tetragonal CuIn2AsSe2 (space group I-4m2, tetragonal)
functional: HSE06
calculated electronic band gap: 0.5 eV

(100) tetragonal TiRh2Sn surface (space group I4/mmm, tetragonal), 8.2 Å film
functional: r2SCAN+SOC
calculated electronic band gap: 0.0 eV

KSrRhH6 (space group F-43m), (110) surface, 5.4 Å film
functional: HISS
calculated electronic band gap: 5.0 eV

(010) monoclinic Ca2Cu2Sn surface (space group C2/c, monoclinic), 11.2 Å film
functional: HISS
calculated electronic band gap: 0.0 eV

orthorhombic LiSrP (space group Pnma, orthorhombic)
functional: HSE06
calculated electronic band gap: 1.9 eV

monoclinic MgGeN2 (space group P2_1/c, monoclinic)
functional: r2SCAN-L
calculated electronic band gap: 2.7 eV
lab value: MgGeN2 (Pna21): band gap 4.28 eV (film, optical transmittance)

(10-10) hexagonal MnFeSi surface (space group P-62m, hexagonal), 16.4 Å film
functional: HSE06
calculated electronic band gap: 0.0 eV

cubic Sr2PdAg (space group Fm-3m, cubic)
functional: HSE06
calculated electronic band gap: 0.0 eV

monoclinic ZrTi3Co2Ni2Ge4 (space group Pm, monoclinic)
functional: HSE06
calculated electronic band gap: 0.0 eV

Co3PdNi (space group R3m), (11-20) surface, 7.6 Å film
functional: HSE06
calculated electronic band gap: 0.0 eV

orthorhombic Mg2Mn2TeSe3 (space group Fmm2, orthorhombic)
functional: HSE06
remark: not the ground state
calculated electronic band gap: 2.4 eV

orthorhombic WSiGe (space group Amm2, orthorhombic)
functional: r2SCAN
calculated electronic band gap: 0.0 eV

rhombohedral CsOsF6 (space group R-3m, rhombohedral)
functional: PBEsol
calculated electronic band gap: 1.2 eV

(11-20) rhombohedral Li2HCl surface (space group R-3m, rhombohedral), 5.0 Å film
functional: r2SCAN
calculated electronic band gap: 4.0 eV

orthorhombic Sc6Ir5Pt (space group Cmmm, orthorhombic)
functional: HISS
calculated electronic band gap: 0.0 eV

(100) perovskite SrHfS3 surface, 10.6 Å film
functional: HISS+SOC
calculated electronic band gap: 2.9 eV

monoclinic Ta2V4FeIr (space group Pm, monoclinic)
functional: HSE06
calculated electronic band gap: 0.0 eV

tetragonal Ti4IrRh (space group P4/mmm, tetragonal)
functional: HSEsol+SOC
calculated electronic band gap: 0.0 eV

MgLaCu2, (10-10) film, about 8 Å thick, with Ag for the outermost Cu
functional: HSE06
calculated electronic band gap: 0.0 eV

monoclinic Ba2HgAsSb (space group P2_1/m, monoclinic)
functional: HSE12s
calculated electronic band gap: 0.7 eV

SrMgIn3 (space group F222)
functional: HSE06
calculated electronic band gap: 0.0 eV

orthorhombic Hf5ZrMnZn5 (space group Imm2, orthorhombic)
functional: r2SCAN
calculated electronic band gap: 0.0 eV

(100) tetragonal TiMoCu surface (space group P4/nmm, tetragonal), 4.7 Å film
functional: r2SCAN+D3(BJ)
calculated electronic band gap: 0.0 eV

(010) monoclinic Cd4HgS3Te2 surface (space group Cm, monoclinic), 4.3 Å film
functional: HSE06
calculated electronic band gap: 2.8 eV